Calculated properties

tetragonal SrO<sub>2</sub> in #139 by DFT (LDA) → mean atomic volume 13.0 Å³/atom [measured: volume = 13.76 Å³/atom (diffraction)]
AcCd2BiO6 in R3, R3 order with 50% unlike pairs by DFT (r2SCAN) → mean atomic volume 14.7 Å³/atom
orthorhombic Mo<sub>3</sub>Rh<sub>4</sub>Co in #35 by r2SCAN+rVV10 → mean atomic volume 13.9 Å³/atom
rhombohedral Cd<sub>2</sub>Zn<sub>5</sub>Se<sub>7</sub> in #160 by Stillinger-Weber (force field) → mean atomic volume 24.1 Å³/atom
cubic Ta<sub>7</sub>Ir in #200 by DFT-PBEsol → mean atomic volume 17.3 Å³/atom
B7NAs6 in I-4m2 by DFT (r2SCAN) → mean atomic volume 12.5 Å³/atom
monoclinic Fe<sub>2</sub>Pd<sub>5</sub> in #15, -2.4% uniaxial deformation along [010] by MACE-MPA-0 (machine-learned potential) → mean atomic volume 14.6 Å³/atom
CsLaSn2O6 in P4/mmm by DFT-PBEsol → mean atomic volume 13.9 Å³/atom